Comparing methods with experiment: lattice constant a

UBiTe (P4/nmm). Calculations give 4.348 Å with DFT-PBEsol. Measurements give 4.434 Å (ZrSiS type).

CaAs2O6 (P-31m). Calculations give 4.919 Å with DFT-PBE, 4.848 Å with DFT (r2SCAN) and 4.87 Å with DFT-PBEsol. Measurements give 4.82 Å, 4.83 Å (PbSb2O6 type) and 4.826 Å (powder X-ray diffraction).

Al6C3N2 (R-3m). Calculations give 3.275 Å with DFT-PBE, 3.256 Å with DFT (r2SCAN) and 3.259 Å with DFT-PBEsol. In the lab it is 3.248 Å (diffraction).

hexagonal YAlO3 (P63/mmc). Calculations give 3.452 Å with hybrid DFT (HSE06), 3.476 Å with DFT-PBE, 3.444 Å with DFT-PBEsol, 3.453 Å with DFT (r2SCAN) and 3.419 Å with DFT (LDA). Measurements give 3.68 Å (diffraction).

Sc7CBr12 (R3). Calculations give 13.76 Å with DFT (r2SCAN). In the lab it is 13.628 Å.

Y3Ag2Al7 (R-3m). Calculations give 5.533 Å with DFT (r2SCAN). Measurements give 5.543 Å (polycrystal, powder XRD).

SrSi2-type BaSi2. Calculations give 6.736 Å with DFT (r2SCAN), 6.664 Å with DFT-PBEsol and 6.754 Å with DFT-PBE. Experiment gives 6.715 Å and 6.715 Å (SrSi2 type).

Be4B (P4/nmm). Calculations give 3.339 Å with hybrid DFT (HSE06), 3.344 Å with DFT (r2SCAN), 3.338 Å with PBE0, 3.344 Å with optB86b-vdW and 3.302 Å with DFT (LDA). Measurements give 3.365 Å (tetragonal), 3.369 Å (diffraction) and 3.38 Å (295 K).

LiNbF6 (R-3). Calculations give 5.508 Å with DFT-PBEsol and 5.572 Å with DFT-PBE. Experiment gives 5.318 Å (299 K, synchrotron powder XRD).

UIr3B2 (P6/mmm). Calculations give 5.39 Å with DFT-PBEsol. In the lab it is 5.369 Å (diffraction).

KInS2 (R-3m). Calculations give 3.901 Å with DFT (r2SCAN), 3.937 Å with DFT-PBE and 3.877 Å with DFT-PBEsol. Experiment gives 3.875 Å (α-NaFeO2 type, 298 K).

YbHg (Pm-3m). Calculations give 3.702 Å with DFT (r2SCAN) and 3.664 Å with DFT-PBEsol. In the lab it is 3.731 Å (diffraction) and 3.735 Å (CsCl type, 298 K).

Ti3O (P312). Calculations give 5.096 Å with DFT-PBEsol. Experiment gives 5.142 Å (cell quoted from ICSD entry 36055).

MoSnO4 (P213). Calculations give 7.565 Å with hybrid DFT (HSE06) and 7.329 Å with DFT (r2SCAN). In the lab it is 7.263 Å (powder XRD).

Li3As (P63/mmc). Calculations give 4.364 Å with DFT-PBE, 4.33 Å with DFT-PBEsol and 4.342 Å with DFT (r2SCAN). Measurements give 4.378 Å (293 K, powder X-ray diffraction) and 4.387 Å (Na3As type).

PdMg (P4/mmm). Calculations give 3.024 Å with DFT-PBEsol. In the lab it is 3.03 Å (CuAu I type (L1_0), primitive tetragonal cell).